With r²SCAN, we obtain for TiTaN in P3m1 a formation energy per atom of -1.25 eV/atom. Calculations on L21 Fe<sub>2</sub>TiGa with r²SCAN+DMFT at 600 K with a fixed double counting (remark: with mostly assumed scattering) yield a DMFT power factor in the paramagnetic state at 600 K of 0.1 μW/(cm K²) and an electronic thermal conductivity κ<sub>e</sub> in the paramagnetic state at 600 K from DMFT of 15.4 W/m·K. Calculations on a (211)-oriented surface of SrNdInO<sub>4</sub> in I4mm with r²SCAN (remark: perhaps lowered by a distortion) yield a specific surface energy of 0.93 J m-2. With r²SCAN+U, we obtain for MgFeBr<sub>4</sub> in P-1 a formation energy per atom of -1.28 eV/atom. Calculations on Ti3InC2 in P63/mmc with phonons alone in r²SCAN, at 300 K yield an electron MFP at 300 K (r²SCAN, incl. SOC correction if any) of 14.4 nm and a resistivity due to phonon scattering at 300 K, calculated with the r2SCAN functional and any correction for spin-orbit interaction of 14.20 micro-ohm cm. Calculations on a (100)-oriented surface of Sc<sub>6</sub>Zr<sub>2</sub>N in C2/c with r²SCAN yield a workfunction of 3.96 eV. Calculations on WAlSi in P3<sub>2</sub>12 with r²SCAN yield an atomic volume of 14.2 Å^3/atom. With HSE, we obtain for Ba4InSbO8 in Cmmm a calculated VBM–CBM gap of 4.22 eV. Calculations on Zn<sub>2</sub>InGaO<sub>5</sub> in P6<sub>3</sub>/mmc with r²SCAN yield a lowest r2SCAN phonon frequency among zone-center optical and cell-doubling modes of 21 cm-1. Calculations on La3Ga3Al in C2/m with r²SCAN+rVV10 yield a second-largest principal plasma energy ħω_p as a fraction of the largest of 0.92, a solar absorptance of a flat surface of 44 %, a visible light transmittance of a film 10 nm thick of 20 %, a −Re(ε)/Im(ε) at a wavelength of 633 nm of 0.00, a reflectance at 633 nm of 54 % and a reflectance contrast between polarisations at 633 nm of 4 points. With r²SCAN, we obtain for Pr<sub>2</sub>CdO<sub>2</sub> in I4/mmm a formation energy per atom of -2.44 eV/atom. With HSE, we obtain for NiGeO<sub>4</sub> in I4<sub>1</sub>md (temperature: 300) (remark: metallic, and in good metals electrons carry most of the heat; the lattice part leaves out scattering by electrons, so may be too high) a HSE06 BTE lattice thermal conductivity κ<sub>L</sub> in the best-conducting direction at 300 K of 48.39 W/m·K, an isotopically pure mean κ<sub>L</sub> at 300 K (HSE06, BTE) of 37.78 W/m·K, a fractional four-phonon scattering rate Γ<sub>4</sub>/Γ<sub>tot</sub> of heat-carrying phonons at 300 K from the HSE06 Boltzmann transport equation (BTE) of 6.8 %, a mean free path above which phonons carry half of the heat at 300 K (Boltzmann transport, HSE06) of 77.0 nm, a HSE06 lattice thermal conductivity in the a direction at 300 K from the phonon BTE of 29.49 W/m·K and a κ<sub>lat</sub> along the b axis at 300 K from the phonon Boltzmann equation in HSE06 of 29.49 W/m·K. Calculations on C<sub>2</sub>F<sub>4</sub> in P2<sub>1</sub>/c with BSE on r²SCAN yield a carbon K-edge XANES linear dichroic signal of 14.60 Mb and a redshift of the first carbon K-edge peak from the conduction band onset by the Bethe-Salpeter equation of 7.0 eV. Calculations on Sc<sub>3</sub>O<sub>4</sub>Br in Cmcm with r²SCAN yield a high-frequency dielectric constant of 4.39, a lowest zone-center optical phonon frequency of 65 cm-1 and a top of the phonon spectrum at Γ with the LO–TO correction applied of 703 cm-1. With r²SCAN+rVV10, we obtain for Y<sub>8</sub>C<sub>3</sub>N in R-3m a formation energy per atom of -0.65 eV/atom. With G₀W₀@r²SCAN, we obtain for beta-Ta<sub>2</sub>N a G0W0 electron lifetime at 2 eV of 8.1 fs, an inelastic mean free path (IMFP) of 2 eV electrons from G₀W₀ of 3.2 nm, an inelastic mean free path (IMFP) of 5 eV electrons from G₀W₀ of 0.5 nm, a τ<sub>h</sub> at 2 eV (G₀W₀) of 9.5 fs and a hole λ<sub>inel</sub> (2 eV, G₀W₀) of 2.1 nm. Calculations on a (010)-oriented surface of CdSeO<sub>3</sub> in Pnma with r²SCAN+rVV10 yield a specific surface energy of 0.67 J m-2. Calculations on ordered Mg<sub>0.2</sub>Zn<sub>0.8</sub>O in Cm with HSE yield a calculated VBM–CBM gap of 2.95 eV. Experiment gives Mg0.2Zn0.8O (wurtzite, P63mc) a band gap of 3.58 eV (film, 300 K, UV-Vis transmittance and reflectance). With DD-RSH-CAM with spin-orbit coupling, we obtain for Ba2GeSi3O10 in P21 a calculated VBM–CBM gap of 8.60 eV. Calculations on TiNb<sub>3</sub>C<sub>4</sub> in Cmmm with GGA-PBEsol yield a formation energy per atom of -0.71 eV/atom. With r²SCAN, we obtain for a (20-21)-oriented surface of SrCu<sub>3</sub>Si<sub>2</sub> in P6/mmm a workfunction of 3.06 eV. With Boltzmann equation in the hybrid HSE06+D3, we obtain for Mg3Al2Se6 in R-3m (temperature: 300, grain: 20) (remark: relaxed again to a volume 8% smaller than its try's) an average κ<sub>L</sub> at 300 K (HSE06, BTE) of 6.05 W/m·K, a mean frequency-normalised phonon linewidth at 300 K from HSE06 Boltzmann transport of 1.70 %, an off-diagonal share of the lattice thermal conductivity at 300 K in an HSE06 BTE calculation of 2.98 % and an average lattice thermal conductivity at 300 K for a grain size of 20 nm (HSE06) of 2.56 W/m·K. Calculations on Zr<sub>2</sub>Be<sub>2</sub>Tl in Cmmm with the Boltzmann equation for a metal (on r²SCAN's electron-phonon coupling, with PBEsol's spin-orbit correction) yield an electron MFP at 300 K (r²SCAN, incl. SOC correction if any) of 6.0 nm, a resistivity due to phonon scattering at 300 K, calculated with the r2SCAN functional and any correction for spin-orbit interaction of 34.75 micro-ohm cm, a ρ(300 K) for 8 nm × 8 nm wire (r2SCAN, SOC-corrected where applicable) of 32.3 micro-ohm cm, a Drude momentum relaxation time of electrons at 300 K in r2SCAN, with any spin-orbit coupling correction included of 13.0 fs, a ratio of the largest to the smallest principal resistivity of 2.56 and a phonon-limited resistivity along the most conductive direction at 300 K of 24.77 micro-ohm cm. Calculations on ZnHf<sub>4</sub>N<sub>3</sub> in P6<sub>3</sub>/mmc with G₀W₀@r²SCAN yield a G0W0 electron lifetime at 2 eV of 7.9 fs, an inelastic mean free path (IMFP) of 2 eV electrons from G₀W₀ of 4.0 nm, an inelastic mean free path (IMFP) of 5 eV electrons from G₀W₀ of 0.8 nm, a τ<sub>h</sub> at 2 eV (G₀W₀) of 4.2 fs and a hole λ<sub>inel</sub> (2 eV, G₀W₀) of 1.7 nm.